{"compound": "MgCd2Ca2HgO6", "space_group": "Cm", "method": "SevenNet-l3i5 (machine-learned potential)", "remark": "without LO-TO splitting", "top zone-centre optical mode [1/cm]": 483}
{"compound": "Mg4HfSiO8", "space_group": "C2/m", "method": "PBE", "bulk modulus K [GPa]": 146}
{"compound": "trigonal Te", "space_group": "P3121", "system": "+1% biaxial strain in the (0001) plane", "method": "PBE", "unit-cell parameter a [angstrom]": 4.556, "cell length c [angstrom]": 5.924, "mass per unit volume [g/cc]": 5.971, "average nearest-neighbor distance [angstrom]": 2.886, "minimum first-shell distance around Te [angstrom]": 2.886, "longest center-to-vertex distance in the Te coordination polyhedron [angstrom]": 3.532, "experiment": "unstrained Te (A8 (Se type), hexagonal, P3121): a = 4.457, c = 5.927 Å (298 K); unstrained Te (metallic, P3121): density = 6.25 g/cm³ (293 K)"}
{"compound": "rutile tantalum(IV) oxide", "space_group": "P4_2/mnm", "system": "at 6 gigapascals", "method": "PET-OMAD-S (machine-learned potential)", "cell volume per atom [Å^3/atom]": 11.4, "experiment": "TaO2 (I41/a) at ambient pressure: volume = 11.31 Å³/atom (diffraction)"}